crystal, space group, system, measured, theory, result
TiS2, I-42d, -, "TiS2 (CdI2 type, P-3m1): density 3.242 g/cm³ (single crystal, measured density)", DFT-PBEsol, a-axis length 5.371 Å; unit cell dimension c 9.973 Å; ρ_calc 2.585 g/cc; average nearest-neighbor distance ⟨dNN⟩ 2.262 Å; minimum distance between any two atoms 2.262 Å
Cu2InAlO4, C2/m, under -0.5% of biaxial strain in the (001) plane (on the ordered crystal's own axes), -, DFT-PBEsol, a-axis length 11.44 Å; b 3.038 Å; unit cell dimension c 5.439 Å
zinc-blende HgSe, F-43m, "Bi substituting for Se, 1 in 16", -, DFT (r2SCAN), a-axis length 6.216 Å; mean dopant–neighbour distance over the 4 closest atoms 2.792 Å; relative change in volume per atom 1.568 %
MgCo2S4, Fd-3m, "I_{S} defect, substituted fraction x = 1/16", -, DFT-PBEsol, a-axis length 9.710 Å; mean dopant–neighbour distance over the 4 closest atoms 2.724 Å; relative change in volume per atom 1.433 %
LiGaAsI, R3m, "Cd_{Li} defect, 14.3% Cd doping", -, DFT-PBE, a-axis length 4.180 Å; unit cell dimension c 22.68 Å; mean dopant–neighbour distance over the 4 closest atoms 2.834 Å; relative change in volume per atom 3.099 %
TaNb2BiO10, Amm2, -, -, DFT-PBE, a-axis length 7.253 Å; b 7.248 Å; unit cell dimension c 9.639 Å
CaF2, Pnma, -, "a = 6.018, b = 3.614, c = 7.023 Å (single crystal, single-crystal X-ray diffraction, on the paper's own axes)", DFT-PBEsol, a-axis length 5.902 Å; b 3.561 Å; unit cell dimension c 6.949 Å
CoNi2Si6, P-3m1, -, -, DFT-PBEsol, a-axis length 3.783 Å; unit cell dimension c 9.240 Å